formula  symmetry  system  theory  remark  volume [Å³/atom]  experiment
TiNb5  Cmmm  at 7.5 GPa  DFT-PBEsol  -  17  -
chalcopyrite cadmium germanium diphosphide  -  under biaxial strain of +0.5% in the (001) plane  PBE0  -  23  unstrained CdGeP2 (I-42d): volume 22.15 Å³/atom (diffraction)
Na<sub>2</sub>PbS<sub>3</sub>SeZn  Cm  -  DFT-r2SCAN  -  26  -
Al<sub>4</sub>LuTi<sub>2</sub>  I4/mmm  -  DFT-HSE06  -  18  -
N<sub>2</sub>TiWZr  Cc  -  DFT-r2SCAN  -  12  -
AgPdSn<sub>2</sub>  P4/mmm  -  BLYP  -  23  -
IrLaScSr<sub>2</sub>  P4/mmm  -  AM05  -  37  -
ZrMo2N3  P4/nmm  -  r2SCAN+SOC  -  11  -
NaLi2BiI6  R3  +1.5% biaxial strain in the (0001) plane  DFT-PBEsol  -  35  -
AgCoIrNi  Pmm2  uniaxial [010] strain of +1%  DFT-HSE06  -  14  -
rhombohedral gadolinium oxide fluoride  -  -  DFT-r2SCAN  -  14  -
MnInAl  P42/mmc  -  DFT-HSE06  not the ground state; doubtful  21  -
CNZr<sub>4</sub>  Cmmm  -  DFT-r2SCAN  -  17  -
BaCa<sub>2</sub>O<sub>8</sub>Ta<sub>2</sub>  R3m  -  MS-B86bl  -  16  -
PbNb2GaSb2  P-4m2  -  DFT-HSE06  -  21  -
Al<sub>2</sub>C<sub>2</sub>V<sub>3</sub>W  P3m1  -  r2SCAN+SOC  -  12  -
Cd<sub>3</sub>MgO<sub>4</sub>  Pmmm  -  mBEEF  -  12  -
Br<sub>2</sub>Fr<sub>2</sub>K<sub>2</sub>O  I4/mmm  -  DFT-PBEsol  -  36  -
NNb<sub>3</sub>  R-3c  -  DFT-PBEsol  -  15  -
Mg2SiO4  Fd-3m  +1.5% uniaxial strain along [111]  GAM  -  10  unstrained Mg2SiO4 (Fd-3m): volume 9.36 Å³/atom (diffraction)
YPd2Al  R-3m  -  DFT-PBEsol  -  18  -
Nb4VC2N3  P-6m2  -  DFT-r2SCAN  -  11  -
HfZr2Ta3Mn6  Cmmm  -  DFT-r2SCAN  -  15  -
Na<sub>4</sub>SSe  R-3m  -  DFT-r2SCAN  -  24  -